Simulation summary

| Compound | Space group | System | Method | Result | experiment |
|---|---|---|---|---|---|
| hexagonal Fe3 Ta4 | P6/mmm | - | DFT-r2SCAN | magnetic moment per atom 0.7 μB per atom | - |
| cubic C26 Sc6 Ti21 | Fm-3m | - | DFT-r2SCAN | ρ 4.60 g/cm^3; energy relative to the most stable decomposition products 56 meV/atom; cohesive energy 6.90 eV per atom; density of states at the Fermi level 0.19 per eV per atom | - |
| cubic La2 O7 Po2 | Fd-3m | - | DFT-r2SCAN | mean atomic volume 16 Å3/atom | - |
| tetragonal B2 Ge1 Re5 Ta2 | P4/mbm | - | DFT-r2SCAN | ΔE_f -0.3 eV per atom | - |
| orthorhombic Cd1 N2 Si1 | Pna2_1 | carriers: holes | HSE06 with spin-orbit coupling where it matters, at 300 K | valence-band DOS effective mass m_d* from HSE06 2.05 m0 | - |
| L12 FeNi3 | Pm-3m | - | DFT-r2SCAN | mean atomic volume 11 Å3/atom | volume = 11.14 Å³/atom (diffraction) |
| cubic Ba2 Ca1 Mo1 O6(111) slab | Fm-3m | - | DFT-r2SCAN | E_surf 1.1 J/m^2 | - |
| tetragonal Ag3 Au1 Bi3 Cr16 Na1 O56 | I4 | - | DFT-r2SCAN | ρ 4.13 g/cm^3; energy relative to the most stable decomposition products 6 meV/atom; cohesive energy 4.52 eV per atom | - |
| trigonal Ca2 Cu19 Li8 | P-3m1 | - | r2SCAN+rVV10 | ρ 5.36 g/cm^3; cohesive energy 3.30 eV per atom; density of states at the Fermi level 0.335 per eV per atom | - |
| rhombohedral Fe6 Re5 W2 | R-3m | - | DFT-r2SCAN | ρ 15.86 g/cm^3; energy relative to the most stable decomposition products 111 meV/atom; cohesive energy 6.18 eV per atom; density of states at the Fermi level 0.86 per eV per atom | - |
| triclinic Co1 Fe1 Ge1 Si1 Ta1 W1 | P1 | - | DFT-r2SCAN | bulk elastic modulus 226 GPa | - |
| orthorhombic Cu1 Ni1 O4 V1 | Cmcm | - | r2SCAN+U | modulus of rigidity 54 GPa; Young's modulus (Y) 144 GPa | - |